MgBe2Hg9S6Te6 (Cm) | HSE12+SOC | volume: 27.6 A^3/atom
Ag2Al (P21/m), (010) surface, 6.0 Å film | TM | vacuum work function: 4.16 eV
ZrCu2Zn (110) (Fm-3m), thickness t = 10.8 Å | DFT-HSE06 | theoretical E_gap: 0.00 eV
Rh2O3(II)-type Fe2O3 (100), thickness t = 6.9 Å | MACE-MPA-0 (machine-learned potential) | surface energy per unit area: 0.79 J m-2; vs observed: Fe2O3 (haematite, R-3c): mean surface energy 1.357 J/m² (surface free energy in vacuo)
Sc6MnAs2, (10-10) film, about 12 Å thick (on the ordered crystal's own axes), with La for the outermost Sc | DFT-PBEsol | average nearest-neighbour interatomic distance: 2.695 Å | thickness between the outermost atoms: 11.96 Å | first-neighbor distance from a substitutional site to the film's host atoms: 2.901 Å
Ca3Ag2Al7 (R-3m), Cd substituting for Ag, 1 in 8 | DFT-r2SCAN | mean density of states in a window of roughly ±0.4 eV centred on E_F: 0.356 states/eV per atom
Y2Ni2Ga (Immm), (010) surface, 10.6 Å film | DFT-r2SCAN | surface energy per unit area: 1.41 J m-2
Ti4GaC2S (P-6m2), (11-20) surface, 7.8 Å film | r²SCAN+D3(BJ)-ATM | mean density of states in a window of roughly ±0.2 eV centred on E_F: 0.572 states/eV per atom
SnSb3Te6, substitutional I on the Te site (I_{Te}) (site 3 of 6) in a sheet, 1 of 12 replaced | DFT-r2SCAN (remark: doubtful) | mean density of states in a window of roughly ±0.4 eV centred on E_F: 0.330 states/eV per atom
3R-NbSe2 (R3m) | rev-vdW-DF2 | volume: 21.8 A^3/atom; vs observed: volume 21.62 Å³/atom (diffraction)
TiRh6Al5 (Cmmm), neutral Rh vacancy (next to 7 Al and 1 Ti), 36-atom cell, from the pure elements | rev-vdW-DF2 (remark: doubtful: it includes the strain energy of another functional's geometry) | defect formation enthalpy ΔH_f: 1.77 eV
Cs2NaTiCl6, (110) slab, roughly 11 Å in thickness, outermost Cl sites occupied by F | DFT-PBEsol | magnetic moment per atom: 0.10 μB/atom
Pd3In (Pm-3m) | WC | mean density of states in a window of roughly ±0.4 eV centred on E_F: 0.730 states/eV per atom
BaMo6Te8 (R-3), neutral Mo-on-Te antisite (Mo_{Te}) (3-fold site), simulation box of 30 atoms | DFT-r2SCAN (remark: doubtful: the average over energy may be far from the value at the Fermi level itself, and can even change the other way) | mean density of states in a window of roughly ±0.4 eV centred on E_F: 0.291 states/eV per atom
Ru3Pt2Ni (Cm), (010) surface, 6.8 Å film | DFT-r2SCAN (remark: doubtful) | vacuum work function: 4.75 eV
Sr2MoWO8 (I-4m2) | MS0 | ΔH_f: -2.71 eV/atom
RhAuCu2 (P4/mmm) | PET-OMAD-S (machine-learned potential) | ΔH_f: 0.05 eV/atom
Ag5Sn (R32) | AM05 (remark: doubtful: it includes the strain energy of another functional's geometry) | ΔH_f: -0.03 eV/atom
Ti4MoCo3 (110) (P4/mmm), thickness t = 4.3 Å | r²SCAN+rVV10 | surface energy per unit area: 2.40 J m-2
Ba4Zn6TlGaSn8 (I-42m) | r²SCAN+SOC | mean density of states in a window of roughly ±0.4 eV centred on E_F: 0.258 states/eV per atom | ΔH_mix relative to Ba2Zn3GaSn4 (P-4m2) and Ba2Zn3TlSn4 (P-4m2): -2.449 meV/atom
BeTe (F-43m), substitutional Cl on the Te site (Cl_{Te}), 1 of 27 replaced | r²SCAN+D3(BJ)-ATM | theoretical largest eigenvalue gap in the neighborhood of the Fermi level: 2.150 eV | theoretical energy separation between the highest filled and lowest empty states: 0.000 eV; vs observed: undoped BeTe (F-43m): band gap 2.8 eV
NiCu3 (001) (Pmmn), thickness t = 17.2 Å | EAM (force field) | surface energy per unit area: 2.23 J m-2
VRu2Zn (P4/mmm) | DFT-PBEsol | mean density of states in a window of roughly ±0.4 eV centred on E_F: 0.702 states/eV per atom | Voigt–Reuss–Hill shear modulus: 91.42 GPa | modulus of elasticity (Hill average): 243.6 GPa | c11: 365.8 GPa | c12: 189.8 GPa | c13: 196.9 GPa
Fr2AgF6 (Fm-3m), neutral Ag vacancy, 36-atom cell, from the pure elements | r²SCAN-L (remark: doubtful: it includes the strain energy of another functional's geometry) | defect formation enthalpy ΔH_f: 7.24 eV
Sb4Te3 (R-3m), substitutional Y on the Sb site (Y_{Sb}) (6-fold site), 1 of 16 replaced | optB86b-vdW (remark: doubtful: it includes the strain energy of another functional's geometry) | energy of substitution: -2.93 eV
Au8Ag3Al2 (010) (Cmmm), thickness t = 14.9 Å | r²SCAN+SOC (remark: doubtful) | mean density of states in a window of roughly ±0.2 eV centred on E_F: 0.227 states/eV per atom
GeSbSe (C2/m), sheet, 2 layers | HSE06+D3 | theoretical E_gap: 0.85 eV
BaMgAu2 (R-3m) | DFT-r2SCAN | mean density of states in a window of roughly ±0.2 eV centred on E_F: 0.483 states/eV per atom | Fermi velocity averaged over the Fermi surface: 6.302 10⁵ m/s
MgZn2CdSSeTe2 (P1) | DFT-HSE06 | volume: 27.3 A^3/atom
Hf3SnO8 (C2/m), neutral Hf monovacancy (V_{Hf}) (site 1 of 2), relative to the pure elements, supercell of 36 atoms | r²SCAN+rVV10 | defect formation enthalpy ΔH_f: 18.80 eV
In5Al3As8 (R3m), substitutional Si on the Al site (Si_{Al}) (site 1 of 3), 1 of 9 replaced | DFT-r2SCAN (remark: doubtful) | M_tot per cell: 0.375 μB | maximum local spin moment: 0.074 μB
ZrTi2VS8 (P-1), neutral Ti vacancy (site 1 of 2), 36-atom cell | HISS | M_tot per cell: 0.753 μB | maximum local spin moment: 1.612 μB